Task: estimate the PET-MAD-S 1.6 (machine-learned potential) result for Ge2SiN4 (#11) (under uniaxial strain of +1% in the [001] direction).
Answer: volume 11.7 Å³/atom

Q: What does SCAN give for FeYAsS (P4/nmm) (spins alternating (001) planes)?
A: The magnetic moment is 0.00 μB/atom.

Task: estimate the DFT (PBEsol) result for CsReN2F2 (#15) (+2% uniaxial deformation along [100], cell otherwise fixed).
Answer: energy relative to the unstrained cell 0.869 meV/atom and uniaxial stress, positive in tension 1.065 GPa

Q: What does r2SCAN meta-GGA give for MnSb2FeO6 (#15)?
A: The magnetic moment is 0.10 μB/atom.

Task: estimate the DFT (PBE) result for wurtzite MgTe (P63mc) (remark: without LO-TO splitting).
Answer: highest zone-center phonon 254 cm-1

Task: estimate the DFT (PBEsol) result for TiNb2CN2 (#44) (under uniaxial strain of +2.25% in the [001] direction).
Answer: volume 10.4 Å³/atom

Q: What does r2SCAN+D3(BJ) give for Ga2TeSe (#156)?
A: The lattice constant a is 3.920 Å, the lattice constant c is 32.92 Å, the density is 5.246 g/cm³, the mean distance to the nearest neighbour is 2.495 Å, the shortest distance from Se to its first shell of neighbours is 2.506 Å and the longest distance from Se to its first shell of neighbours is 2.510 Å.

Q: What does SevenNet-0 (machine-learned potential) give for Ga2BAs3 (#156)?
A: The formation energy is -0.08 eV/atom.

Task: estimate the DFT (PBE) result for Fe2Pt2Co3 (#139) (ε_biax = +1.5% in the (100) plane).
Answer: volume 13.0 Å³/atom

Task: estimate the DFT (PBE) result for Cs2Au2Br5Cl (#42) (ε_biax = -1.5% in the (001) plane).
Answer: volume 35.8 Å³/atom

Task: estimate the DFT (PBE) result for FeCoB2 (#11) (under uniaxial strain of +1.5% in the [001] direction).
Answer: magnetic moment 0.27 μB/atom

Q: What does rev-vdW-DF2 give for GeBiSb3Te7 (P3m1) (-2.4% uniaxial strain along [1-100])?
A: The energy relative to the unstrained cell is 3.358 meV/atom and the uniaxial stress, positive in tension is -1.346 GPa.

Task: estimate the DFT (PBE) result for phi-AgIn2 (I4/mcm) (+0.8% biaxial strain in the (001) plane).
Answer: volume 23.6 Å³/atom
In the lab, unstrained AgIn2 (I4/mcm) shows a volume of 22.17 Å³/atom (diffraction).

Q: What does DFT (PBE) give for Tl2Y2S3O (#6) (ε_biax = -2% in the (001) plane)?
A: The volume is 24.5 Å³/atom.

Q: What does DFT (PBE) give for Cs2AuTlI6 (P4/mmm)?
A: The density of states within about 0.2 eV of the Fermi level is 0.344 states/eV per atom.

Task: estimate the GFN1-xTB (tight binding) result for an atomically thin sheet of GeC (germanium carbide).
Answer: calculated smallest direct gap 2.380 eV

Task: estimate the DFT (PBEsol) result for BaSr2Hf3O9 (#123).
Answer: lowest optical phonon at the zone centre (negative if imaginary) 12.18 cm⁻¹

Q: What does DFT (PBEsol) give for BaPI (Cc)?
A: The calculated smallest direct gap is 0.250 eV.

Task: estimate the DFT (PBEsol) result for WTaO4 (#119) (P = 12 GPa).
Answer: density of states within about 0.2 eV of the Fermi level 0.206 states/eV per atom

Q: What does DFT (PBE) give for NbVO4 (#65)?
A: The volume is 11.2 Å³/atom.

Q: What does DFT-LDA give for cubic lead titanate (initial space group: Pm-3m) (remark: doubtful: it includes the strain energy of another functional's geometry)?
A: The energy relative to the P4mm structure is 11.52 meV/atom.

Q: What does DFT (PBEsol) give for tetragonal Sr2ZnMoO6 (remark: without LO-TO splitting)?
A: The highest zone-center phonon is 797 cm-1.

Task: estimate the PET-MAD-S 1.6+D3(BJ) (machine-learned potential) result for H (hydrogen) (#194).
Answer: volume 13.2 Å³/atom

Task: estimate the r2SCAN meta-GGA result for TiRuCN (#160).
Answer: formation energy -0.56 eV/atom

Q: What does r2SCAN meta-GGA give for CuZn (#221) (in the unit cell of AuZn)?
A: The elastic constant C44 is 38.17 GPa and the Poisson's ratio (Hill average) is 0.299.
Experimentally, unstrained CuZn (Pm-3m) has a C44 of 82.4 GPa (single crystal) and a Poisson's ratio of 0.356 (298 K, adiabatic, Hill average of single-crystal elastic constants, ultrasonic).

Task: estimate the DFT (PBEsol) result for CdZnSSe (P3m1).
Answer: volume 23.6 Å³/atom

Q: What does DFT (PBE) give for Mg4AlNbO8 (I-4) (+2.25% shear strain between [001] and [100])?
A: The mean distance to the nearest neighbour is 1.862 Å, the shortest distance from Nb to its first shell of neighbours is 1.859 Å and the longest distance from Nb to its first shell of neighbours is 1.864 Å.

Q: What does PET-MAD-S 1.6 (machine-learned potential) give for PbSi4CGe4 (#44) (ε_biax = +3% in the (001) plane)?
A: The energy relative to the unstrained cell is 14.11 meV/atom and the mean in-plane stress, positive in tension is 3.556 GPa.

Q: What does DFT (PBEsol) give for rhombohedral barium titanate (#160)?
A: The elastic constant C33 is 253.5 GPa, the elastic constant C44 is 45.56 GPa, the Poisson's ratio (Hill average) is 0.291, the longitudinal speed of sound in a polycrystal is 5.814 km/s, the transverse speed of sound in a polycrystal is 3.158 km/s and the elastic Debye temperature is 448.6 K.
Experimentally, BaTiO3 (P4mm) has a longitudinal speed of sound of 5470 m/s (298 K, poled ceramic, along poling axis, constant D (piezoelectrically stiffened)) and a transverse speed of sound of 3.03 km/s (293 K, sample density 5.5 g/cm3). Experimentally, BaTiO3 (tetragonal, P4mm) has a Poisson's ratio of 0.332 (293 K, polycrystal average from single-crystal data).

Q: What does vdW-DF-cx give for LaYP2 (#123)?
A: The density of states within about 0.2 eV of the Fermi level is 0.091 states/eV per atom.

Q: What does DFT (PBEsol) give for Ti2AlCu (#99)?
A: The volume is 14.8 Å³/atom.

Q: What does r2SCAN meta-GGA give for SnSiO4 (#186)?
A: The electron effective mass is 0.51 m_e.